Computed values

PtAl4Ge (No. 123) | PET-OMat-S (machine-learned potential) | formation energy -0.5 eV per atom
Na4In4Po3Te (No. 8) | PET-MAD-S 1.6 (machine-learned potential) | formation energy -0.6 eV per atom
Fe3In4 (No. 12) | DFT (r2SCAN) | magnetic moment 0.0 μB per atom
Mg2Cd5Se2Te5 (No. 160) | MS0 (remark: doubtful: it includes the strain energy of another functional's geometry) | formation energy -0.7 eV per atom
Sr2PbO4 (I4/mmm) | DFT-PBEsol | volume 16 Å³ per atom; vs expt.: Sr2PbO4 (Pbam): volume 15.47 Å³/atom (diffraction)
La2PbI2 (No. 166), biaxially strained by -0.5% in the (001) plane | r2SCAN+D3(BJ) | onset of strong absorption (10 per μm) 0.736 eV | reflectance at 589 nm 24.53 % | refractive index at 589 nm 2.601 | extinction coefficient at 589 nm 0.905 | refractive index at 193 nm 1.554 | extinction coefficient at 193 nm 1.778
Al3NiRh (P3m1) | MS0 | volume 14 Å³ per atom
Y2Pt4MgGa (No. 164) | PET-OMat-S (machine-learned potential) | formation energy -1.0 eV per atom